Formula	Space group	System	expt.	Functional	Remark	Volume [Å³ per atom]
Nb2Os	P-3m1	-	-	MACE-MPA-0 (machine-learned potential)	-	16.7
YZr3N4	Pm-3m	-	-	OFR2	-	12.4
In5Sb3Te3	Pmm2	-	-	PBEsol	-	35.5
LaNi3Cu2	P6/mmm	+1.2% biaxial strain in the (0001) plane	-	PET-OMat-S (machine-learned potential)	-	15.0
DyIrSi3	I4mm	-2% uniaxial strain along [100]	-	PBEsol	-	16.6
stannite Cu2ZnSnS4	-	-	Cu2ZnSnS4 (I-4): volume 20.02 Å³/atom (293 K, diffraction)	PET-OMat-S (machine-learned potential)	-	20.3
ordered Mg0.75Hg0.25Te	P-43m	-	-	AM05	-	34.0
AgCu2InS4	I-42m	-	-	PET-OMat-S (machine-learned potential)	-	21.0
In3GaP4	Pmm2	-	-	PET-OMAD-S+D3(BJ) (machine-learned potential)	-	23.3
Pt2AgGa	I4/mmm	-	-	PET-OMat-S (machine-learned potential)	-	15.8
TiSn3S3Se5	P3m1	-0.8% uniaxial strain along [1-100]	-	r2SCAN+D3(BJ)	doubtful	24.0
SrMgIn4Pd2	Immm	-	-	r2SCAN+SOC	-	23.1
Ca2As2O7	P-1	-	-	r2SCAN+rVV10	-	12.8
Mg5CdS2Se2Te2	P1	-	-	LDA	-	27.0
CsCuAlF6	C2	-	-	r2SCAN	-	16.8
Se4O9	R-3	-	-	LDA	-	12.0
Sn2PbSi	P3m1	at 3 GPa	-	r2SCAN	-	30.7
Ta3Cu2	I4/mmm	at 4 GPa	-	HSEsol	-	15.0
Al2MoVN4	P3m1	-	-	PBEsol	-	8.9
FeRu2Co3Ga6	C2/m	-	-	r2SCAN	-	12.3
CdTlPSe	R3m	-	-	r2SCAN	-	28.3
HfPdCuIn	F-43m	-	-	r2SCAN+D3(BJ)-ATM+SOC	-	16.7
rutile TiO2	P4_2/mnm	-	volume 10.38 Å³/atom (diffraction)	GFN1-xTB (tight binding)	-	9.3
B20 PdAl	-	-1% biaxial strain in the (001) plane	-	optB88-vdW	-	14.7
NbCu3	P4/mmm	-	-	PET-OMAD-S (machine-learned potential)	-	13.0
NbRuIrCu	Pmmm	-	-	LDA	-	13.7
HfTi2S6	P-31m	-1% biaxial strain in the (0001) plane	-	vdW-DF-cx	-	19.4
Sc2GeSe	P6_3/mmc	-	-	PBEsol	-	20.3
ordered Ge0.75Si0.25	Pmma	-1.5% biaxial strain in the (010) plane	-	rVV10	-	22.7
Sn2GeSSe5	P3m1	-	-	HSE06+D3(BJ)	-	23.0
ordered Zn0.5Hg0.5S0.25Se0.5Te0.25	Pmm2	-	-	PET-OMAD-S (machine-learned potential)	-	25.8
SrCa2Sb2	P-3m1	-	-	HSE06	-	36.6